Calculated properties

1. HfIn3N4 (Pm-3m, No. 221), (110)-plane biaxial strain: -0.8%: r²SCAN (remark: without LO-TO splitting) maximum zone-center phonon frequency (no LO-TO splitting) 496 1/cm
2. HgMg5S2Se2Te2 (P1, No. 1): HSE06 (remark: without LO-TO splitting) maximum zone-center phonon frequency (no LO-TO splitting) 339 1/cm
3. CaI6MgV (P312, No. 149): rVV10 (remark: without LO-TO splitting) maximum zone-center phonon frequency (no LO-TO splitting) 217 1/cm
4. Cd2GeSiN4 (I-4): r2SCAN+D3(BJ) (remark: without LO-TO splitting) maximum zone-center phonon frequency (no LO-TO splitting) 868 1/cm
5. BiCuPb (F-43m, No. 216), pressurized to 3 GPa: r²SCAN (remark: without LO-TO splitting) maximum zone-center phonon frequency (no LO-TO splitting) 109 1/cm
6. Bi2BrISe2 (Pm, No. 6), uniaxial strain ε = +0.8% along [001]: MACE-MPA-0+D3(BJ) (machine-learned potential) (remark: without LO-TO splitting) maximum zone-center phonon frequency (no LO-TO splitting) 176 1/cm
7. S3Zr (P21/m, No. 11): PET-OMat-S+D3(BJ) (machine-learned potential) (remark: without LO-TO splitting) maximum zone-center phonon frequency (no LO-TO splitting) 516 1/cm; vs experimental value: highest zone-centre phonon = 527 cm⁻¹ (monoclinic S3Zr type, Raman spectroscopy)
8. Al2S2Se (Cc): PET-OMat-S (machine-learned potential) (remark: without LO-TO splitting) maximum zone-center phonon frequency (no LO-TO splitting) 488 1/cm
9. Y2S2Te (P-3m1): PBEsol (remark: without LO-TO splitting) maximum zone-center phonon frequency (no LO-TO splitting) 290 1/cm
10. Ta2VN3 (P-62c): PBEsol (remark: without LO-TO splitting) maximum zone-center phonon frequency (no LO-TO splitting) 765 1/cm
11. Ba2TiSnO6 (Fm-3m): PBEsol (remark: without LO-TO splitting) maximum zone-center phonon frequency (no LO-TO splitting) 751 1/cm
12. Ge3Ga3Sb3SeS2 (P31m), +1% uniaxial strain along [11-20]: HSE06+D3(BJ) (remark: without LO-TO splitting) maximum zone-center phonon frequency (no LO-TO splitting) 311 1/cm
13. Br3PSr3 (Pm-3m, No. 221): HISS (remark: without LO-TO splitting) maximum zone-center phonon frequency (no LO-TO splitting) 200 1/cm
14. Cd2MgS4Zn (P-42m, No. 111): PBEsol (remark: without LO-TO splitting) maximum zone-center phonon frequency (no LO-TO splitting) 340 1/cm
15. D03 Fe3Ga, pressurized to 4 GPa: PBEsol (remark: without LO-TO splitting) maximum zone-center phonon frequency (no LO-TO splitting) 295 1/cm
16. CaPdAg4 (F-43m), +1% biaxial strain in the (111) plane, other dimensions held: r²SCAN (remark: without LO-TO splitting) maximum zone-center phonon frequency (no LO-TO splitting) 245 1/cm